Simulation summary

WSi2N4 [P63/mmc] by DD-RSH-CAM with spin-orbit coupling => theoretical difference between the lowest direct and fundamental band gaps (E_dir − Eg) in DD-RSH-CAM 0.09 eV
CsCuPTe₂Se [No. 14] by r²SCAN => theoretical band gap 1.45 eV
CsZr₄O₄(AsO₄)₃ [No. 111], (101) slab by r²SCAN (remark: may be polar) => surface energy 0.81 J/m^2
ZrRhCuSn [F-43m] by r²SCAN+rVV10 => mass density 9.43 g/cm^3, formation energy with respect to competing phases 56 meV/atom, E_coh 5.44 eV/atom
K2Cu2ThS4 [C2/m] by HSE => theoretical minimum direct energy gap 1.89 eV; vs measured: band gap = 2.17 eV (optical measurement)
Mn₂PtO₆ [No. 18] by r²SCAN+U => modulus of rigidity (G) 123 GPa, Young's modulus 314 GPa
K₂MgV₂O₇ [No. 113] by r²SCAN+U => E_f -2.56 eV/atom
ZnAuSCl [Pmc21] by HSEsol => theoretical band gap 3.19 eV